Computed values

r²SCAN0 predicts that scheelite lithium gadolinium fluoride has an a-axis lattice constant of 5.182 Å and a c of 10.942 Å.
B3LYP predicts that cubic strontium titanate has a highest zone-centre mode frequency (LO/TO splitting included) of 759 1/cm.
rev-vdW-DF2 predicts that CsCl-type IrY has an atomic volume of 19.8 A^3/atom. Experimentally, it has a volume of 19.65 Å³/atom (diffraction).
PBE predicts that cubic osmium diselenide [Pa-3] has an atomic volume of 18.1 A^3/atom. In the lab, it shows a volume of 17.52 Å³/atom (diffraction).